Computed values

* RbLuTe2 (space group R-3m): PET-OMAD-S (machine-learned potential) elastic constant C44 20.40 GPa, Poisson's ratio (Hill average) 0.274, longitudinal speed of sound in a polycrystal 2.827 km/s, transverse speed of sound in a polycrystal 1.577 km/s, elastic Debye temperature 159.5 K
* Ru3Pt (space group P-6m2): PBEsol resistivity times mean free path, ρλ (in the basal plane) 5.101 10⁻¹⁶ Ω m², resistivity times mean free path, ρλ (along c) 11.89 10⁻¹⁶ Ω m²
* K2BrCl (space group P4/mmm): PBEsol bulk modulus 17 GPa
* Sc2InN3 (space group I4/mmm), -2.4% [001] uniaxial strain: PBEsol lattice constant a 3.217 Å, lattice constant c 13.34 Å, density 5.938 g/cm³, mean distance to the nearest neighbour 2.186 Å, shortest distance from Sc to its first shell of neighbours 2.151 Å, longest distance from Sc to its first shell of neighbours 2.275 Å
* L12 scandium trialuminide (space group Pm-3m), pressure: 15 GPa: PET-OMAD-S (machine-learned potential) bulk modulus 143 GPa [expt.: ScAl3 (L1_2, Pm-3m) at ambient pressure: bulk modulus = 99 GPa (298 K)]
* AlBP2 (space group P-4m2): PBEsol bulk modulus 116 GPa
* α-aluminium hydride, pressure: 1.5 GPa: PBEsol elastic constant C33 133.3 GPa, elastic constant C44 61.56 GPa, Poisson's ratio (Hill average) 0.091, longitudinal speed of sound in a polycrystal 8.375 km/s, transverse speed of sound in a polycrystal 5.617 km/s, elastic Debye temperature 924.4 K
* osbornite (titanium mononitride), -1.2% [110] uniaxial strain: GFN1-xTB (tight binding) volume 9 Å³/atom [expt.: unstrained TiN (Fm-3m): volume = 9.49 Å³/atom (diffraction)]
* NiAs (nickel arsenide) (space group P63/mmc), fixed NiSb cell: PBEsol mean distance to the nearest neighbour 2.565 Å, mean distance from the As site to its 6 nearest neighbours 2.592 Å
* B2 PdCu: PBEsol mean Fermi velocity 3.726 10⁵ m/s, shear modulus (Hill average) 53.17 GPa, Young's modulus (Hill average) 145.6 GPa, elastic constant C11 208.8 GPa, elastic constant C12 173.3 GPa, elastic constant C44 106.3 GPa
* Ti2CGe MAX phase (space group P63/mmc), (0001) plane strained biaxially by +2%: MACE-MPA-0 (machine-learned potential) volume 14 Å³/atom
* Ti2AgAl (space group P3m1): r2SCAN+SOC formation energy -0.1 eV/atom
* stishovite (silicon dioxide) (space group P42/mnm), pressure: 7.5 GPa: PBE0@PBE theoretical band gap 8.7 eV [expt.: SiO2 (P42/mnm) at ambient pressure: optical gap = 8.75 eV (single crystal, 290 K, optical absorption threshold)]
* GaAlNAs (space group P3m1): PBEsol volume 16 Å³/atom
* Ge2STe (space group R3m), (0001) plane strained biaxially by -0.5%: rev-vdW-DF2 electron effective mass 0.34 m_e
* NiMo (space group Pm-3m): SevenNet-0 (machine-learned potential) (remark: doubtful: the cell is unstable against strain in DFT) elastic constant C11 119.0 GPa, elastic constant C12 211.7 GPa, elastic constant C44 48.56 GPa